DFT results

Rh7Ir [Fm-3m] / N12 / density of states within about 0.4 eV of the Fermi level: 1.417 states/eV per atom
SrNaAs [F-43m] / rVV10 (remark: doubtful) / hole mass (harmonic mean over directions): 1.118 m_e
CrPtNi3 [C2/m], (010) surface, 5.4 Å film / r²SCAN / mean distance to the nearest neighbour: 2.336 Å / distance between the film's outermost nuclei: 3.617 Å / shortest distance between two atoms: 1.766 Å
TaW3Mo2N6 [P3m1] / GAM / density of states within about 0.4 eV of the Fermi level: 0.677 states/eV per atom
(010) MoTaSi surface [Ima2], 9.0 Å film / vdW-DF-cx (remark: doubtful: it includes the strain energy of another functional's geometry) / surface energy: 3.4 J/m2
Hf3S5Te [P31m], V_Te^0, 54-atom cell / optB86b-vdW / calculated widest gap near the Fermi level: 0.735 eV / calculated gap between filled and empty levels: 0.000 eV
TlAuSb [Pna2_1], V_Tl^0 (site 2 of 2), 24-atom cell / PBEsol / density of states within about 0.4 eV of the Fermi level: 0.330 states/eV per atom
RuNiAl12 [Amm2], neutral Al vacancy (next to 10 Al and 1 Ru), 42-atom cell, from the pure elements / PET-OMAD-S (machine-learned potential) / formation energy: 0.1 eV
BiAgSBr2 [Cmcm], Cl_S, 1 in 6 / r²SCAN+D3(BJ) / lattice constant a: 4.226 Å / lattice constant b: 13.65 Å / lattice constant c: 9.147 Å / mean distance from the doped site to its 4 nearest neighbours: 2.826 Å / change in volume per atom: 1.701 %
(110) L21 InPd2Gd surface, 7.1 Å film / HISS / net magnetic moment: 1.8 μB/atom
AlAg6 [R-3], V_Al^0, 28-atom cell / HISS / density of states within about 0.4 eV of the Fermi level: 0.241 states/eV per atom
In3Ni5 [Cmmm] / LDA (remark: doubtful: the average over energy may be far from the value at the Fermi level itself, and can even change the other way) / density of states within about 0.4 eV of the Fermi level: 0.592 states/eV per atom
VCu2 [P6/mmm], (10-10) surface, 17.9 Å film / optB86b-vdW / work function: 5.2 eV
VCaB4 [P6/mmm] / r²SCAN+rVV10 (remark: doubtful: it includes the strain energy of another functional's geometry) / formation energy: -0.5 eV/atom
TiO2-II [Pbcn] / OFR2 / calculated band gap: 2.8 eV; vs expt.: TiO2 (Pbcn): band gap 3.18 eV (powder, nanostructure, valence-loss EELS and UV-VIS diffuse reflectance)
Ag3AsS4 [Pmn21], Nb substituting for As, 1 in 4 / HSE06 / lattice constant a: 7.935 Å / lattice constant b: 6.998 Å / lattice constant c: 6.701 Å / mean distance from the doped site to its 4 nearest neighbours: 2.282 Å / change in volume per atom: 0.829 %
(11-20) Al3Ag4 surface [R3m], 5.8 Å film / r²SCAN / mean distance to the nearest neighbour: 2.678 Å / distance between the film's outermost nuclei: 4.263 Å / shortest distance between two atoms: 2.632 Å
AlAgAuY [F-43m], Y_Au^0, 32-atom cell / PBEsol / density of states within about 0.4 eV of the Fermi level: 0.405 states/eV per atom
HfMn2 [P63/mmc] / HSE06 (remark: doubtful) / net magnetic moment: 0.9 μB/atom
PtTaTe5 [Cmcm], Te_Pt^0, 42-atom cell, from the pure elements / PET-OMat-S (machine-learned potential) (remark: doubtful: it includes the strain energy of another functional's geometry) / formation energy: 1.9 eV
Mo3TiSe7Te [P1], Cl_Se (site 3 of 7), 1 in 14 / rVV10 / density of states within about 0.4 eV of the Fermi level: 0.429 states/eV per atom
Pt14CrMo [P4/mmm], V_Pt^0 (site 3 of 5), 32-atom cell / PBEsol+DMFT (remark: doubtful: differences from other cells or methods may come from unequal k-meshes, smearings or other settings) / largest lasting moment of a d shell in the paramagnet: 3.484 μB / largest instantaneous moment of a d shell: 3.733 μB
ScPd4As2 [P42/mnm] / HSE06 / density of states within about 0.4 eV of the Fermi level: 0.404 states/eV per atom
Ti5Pd3 [P4/mmm] / r²SCAN / volume: 16 Å³/atom